Computed values

Formula & Symmetry & System & Method & Result & measured \\
\hline
Hf$_{2}$RhAl$_{3}$ & R$\bar{3}$m & neutral antisite Rh on the Hf sublattice (Rh$_{\mathrm{Hf}}$), 24-atom cell & GGA-PBEsol & electronic DOS in a window of about ±0.4 eV centered on the Fermi energy 0.656 states/eV per atom & - \\
BeGeN2 & Pna21 & (010) surface, 5.9 Å film & HISS+SOC & calculated band gap 4.6 eV & bulk BeGeN2 (Pmc21): band gap 4.9 eV (powder, diffuse reflectance) \\
TaVW$_{4}$Mo$_{2}$ & P$\bar{4}$m2 & - & DFT-LDA & electronic DOS in a window of about ±0.4 eV centered on the Fermi energy 0.468 states/eV per atom & - \\
In$_{3}$GaNAs$_{3}$ & P1 & - & r2SCAN meta-GGA & electronic DOS in a window of about ±0.4 eV centered on the Fermi energy 0.083 states/eV per atom & - \\
In$_{2}$Al$_{2}$BAs$_{4}$P & Cm & - & r2SCAN meta-GGA & m$_{h}$* (harmonic average over directions) 0.171 m0; In$_{2}$Al$_{2}$BP$_{5}$–In$_{2}$Al$_{2}$BAs$_{5}$ mixing energy (Cm endmembers as reference) 23.55 meV per atom & - \\
Cr2Hf2WC5 & R-3m & V substituting for W, 1 in 4 & r2SCAN meta-GGA & electronic DOS in a window of about ±0.4 eV centered on the Fermi energy 0.327 states/eV per atom; spin polarization around the Fermi energy 36.01 %; M$_{tot}$ per cell 16.59 μB; largest on-site spin moment 2.208 μB & - \\
GeBi$_{4}$Te$_{7}$ & P$\bar{3}$m1 & - & HISS & calculated max. energy gap near E$_{F}$ 1.097 eV; calculated E$_{gap}$ (HOMO-LUMO) 1.097 eV & band gap 0.21 eV (powder, temperature dependence of resistivity in the intrinsic region) \\
SnGe$_{9}$Si$_{2}$ & P$\bar{4}$m2 & substitutional Sb on the Sn site (Sb$_{\mathrm{Sn}}$), 1 in 4 & HSE06 hybrid DFT & calculated max. energy gap near E$_{F}$ 0.678 eV; calculated E$_{gap}$ (HOMO-LUMO) 0.000 eV & - \\